TPSS run on Al4AsSb3 (space group P-4m2, tetragonal) finished: directionally averaged hole effective mass (harmonic mean) = 0.201 m0
hybrid DFT (HSE06) run on RhGe2 (space group Fm-3m, cubic), using the RhSn2 cell parameters finished: computed E_gap = 0.00 eV
DFT (r2SCAN) run on anatase-type TaNO (remark: without LO-TO splitting) finished: highest phonon wavenumber at q = 0 (without LO–TO splitting) = 797 cm⁻¹; vs experiment: TaNO (P21/c): highest zone-centre phonon 835 cm⁻¹ (powder, Raman at ambient conditions)
hybrid DFT (HSE06) run on Li5Mn (space group Cmmm, orthorhombic) (remark: not the ground state; doubtful: it relaxed to a cell whose proportions differ from the given one's by over 8%) finished: softest optical mode frequency at q = 0 (negative if unstable) = 123.1 cm⁻¹